1. Cu2MnSiS4 (space group I-42m, no. 121), Ga_Si center, 1-in-5 replacement: HSE06 computed width of the largest electronic gap close to EF 2.239 eV, computed HOMO-LUMO gap 0.000 eV, total spin magnetic moment of the cell 24 μB, largest local spin magnetic moment μ_spin 4.463 μB
2. Pt5Cu3 (space group P1, no. 1), Co_Pt center (site 4 of 5), 1-in-15 replacement: PBEsol substitutional energy 0.30 eV
3. Rb2ZrCl4Br2 (space group I4/m, no. 87), (101) surface, 17.9 Å slab: LDA E_vac − E_CBM 3.70 eV
4. CeAgAs2 (space group P4/nmm, no. 129): LDA magnetization M 0.06 Bohr magnetons per atom [experimental value: CeAgAs2 (orthorhombic ordered variant of HfCuSi2 type, Pbcm): saturation moment per atom 0.3 μB (single crystal, in a saturating field, 2 K, isothermal magnetisation)]
5. Y5Ru4Ga (space group P4/mmm, no. 123): r2SCAN cell volume per atom 20.2 Å³/atom
6. AgCuPS4 (space group I-4, no. 82): PBEsol electronic DOS in a window of about ±0.4 eV centered on the Fermi energy 0.569 states/eV per atom
7. In4GaAlN6 (space group R3, no. 146), Cu_i^0 center, 24-site supercell: r2SCAN largest displacement of a host atom 0.224 Å
8. CrIr5, (10-10)-cut slab, t_film ≈ 12 Å, surface ∥ parent {11-20}_hex, Co replacing the outermost Ir: PBEsol (remark: doubtful) magnetization M 0.35 Bohr magnetons per atom
9. La5Cu2Bi (space group I4/mcm), Y substituting for La (12-fold site), 1 in 20: HSE06 (remark: doubtful: the cells may differ in a second way, such as a distortion that only some of them made, so their differences needn't come from the stated change) substitutional energy -0.05 eV
10. ordered In0.6Ga0.2Al0.2Sb (space group Imm2, no. 44), Vac_Sb^0 center (site 4 of 5), 30-site supercell: r2SCAN mean outward NN displacement Δr around the defect -0.233 Å, largest displacement of a host atom 1.055 Å
11. CaIrP (space group P213, no. 198): PBEsol cell volume per atom 19.4 Å³/atom
12. ordered AlGaS0.5Te2.5 (space group P1, no. 1): PET-OMAD-S (machine-learned potential) cell volume per atom 29.2 Å³/atom
13. BiTlF6 (space group R-3, no. 148), Pb_Bi center, 1-in-4 replacement: PBEsol (remark: doubtful: it relaxed to a cell whose proportions differ from the given one's by over 8%) total spin magnetic moment of the cell 0.990 μB, largest local spin magnetic moment μ_spin 0.286 μB
14. PdTl2Cl6 (space group Fm-3m, no. 225), (110) surface, 13.7 Å slab: HSE03 computed minimum vertical band gap 2.165 eV
15. ordered Ge0.75Si0.25 (space group P3, no. 143), Vac_Si^0 center (site 3 of 3), 72-site supercell: r2SCAN mean outward NN displacement Δr around the defect -0.217 Å, largest displacement of a host atom 0.253 Å
16. LaNi4Ge2 (space group I4/mcm, no. 140): HSE06 computed band gap 0.00 eV
17. Cu2Sb-type MnAlGe (space group P4/nmm), Pd substituting for Mn, 1 in 8: HSE06 electronic DOS in a window of about ±0.4 eV centered on the Fermi energy 0.266 states/eV per atom, spin polarization near the Fermi level -25.52 %, total spin magnetic moment of the cell 23.3 μB, largest local spin magnetic moment μ_spin 3.672 μB
18. GaNbO4 (space group I41md), (110) surface, 7.0 Å film: HSEsol computed minimum vertical band gap 4.549 eV
19. Pd6Ag5Bi (space group Cmmm, no. 65), (010) surface, 6.2 Å slab: r2SCAN (remark: doubtful) electronic DOS in a window of about ±0.2 eV centered on the Fermi energy 0.268 states/eV per atom
20. iron (space group P6/mmm, no. 191), (11-20) surface, 9.5 Å slab: PBEsol (remark: doubtful) electronic DOS in a window of about ±0.2 eV centered on the Fermi energy 1.358 states/eV per atom, spin polarization near the Fermi level -16.62 %, largest local spin magnetic moment μ_spin 2.152 μB
21. PtAgCuAl3 (space group Pmm2, no. 25), Fe_Cu center, 1-in-4 replacement: PBEsol+DMFT largest persistent d-electron local moment in the paramagnet 1.692 μB, largest unscreened (instantaneous) d-shell local moment 2.167 μB
22. KBaSb (space group F-43m, no. 216), Si_Sb center, 1-in-8 replacement: SCAN+rVV10 substitutional energy 2.93 eV
23. SrCu4As2 (space group P42/mnm, no. 136), Zn_Cu center, 1-in-16 replacement: LDA electronic DOS in a window of about ±0.4 eV centered on the Fermi energy 0.269 states/eV per atom
24. Zn12In (space group C2/m, no. 12), In_Zn^0 center (site 3 of 3), 26-site supercell: HSEsol electronic DOS in a window of about ±0.4 eV centered on the Fermi energy 0.267 states/eV per atom
25. CoCuIn2 (space group P6/mmm), neutral Cu-on-In antisite (next to 6 Co), 36-atom cell: r2SCAN mean outward NN displacement Δr around the defect -0.072 Å, largest displacement of a host atom 0.072 Å
26. Co3Cu4Al7 (space group P4/mmm, no. 123), Zn_Al center (site 1 of 4), 14.3% Zn substitution: LDA electronic DOS in a window of about ±0.4 eV centered on the Fermi energy 0.393 states/eV per atom, spin polarization near the Fermi level -0.70 %, total spin magnetic moment of the cell 0.219 μB, largest local spin magnetic moment μ_spin 0.195 μB
27. Ga7AsSb6 (space group Imm2, no. 44), Sb_Ga^0 center (site 2 of 4), 28-site supercell: r2SCAN mean outward NN displacement Δr around the defect 0.278 Å, largest displacement of a host atom 0.418 Å
28. LaYO4 (space group Cm, no. 8), (010) surface, 5.9 Å slab: HISS computed band gap 4.46 eV
29. ordered In0.375Ga0.125Al0.5N (space group Cm, no. 8), Vac_N^0 center (site 2 of 8), 32-atom supercell, elemental reference states: HSE06 (remark: doubtful: it includes the strain energy of another functional's geometry) energy of formation 4.11 eV
30. Nb3GaC2 (space group P63/mmc, no. 194): HSEsol electronic DOS in a window of about ±0.4 eV centered on the Fermi energy 0.199 states/eV per atom
31. Sr2Rh3Sb4 (space group Fmmm, no. 69), (001) surface, 19.9 Å slab: PBEsol surface formation energy 0.27 J/m²
32. Cd3CoO4 (space group Pm-3m): PET-OMat-S (machine-learned potential) (remark: not the ground state) Voigt–Reuss–Hill shear modulus 44.87 GPa, isotropic Young's modulus in the Voigt–Reuss–Hill (VRH) scheme 121.3 GPa, maximum phonon frequency at Γ (simulation cell) 403.7 cm^-1, Poisson's ratio (Hill) 0.352, longitudinal sound speed in the polycrystalline material 5.151 km/s, isotropic aggregate VS 2.462 km/s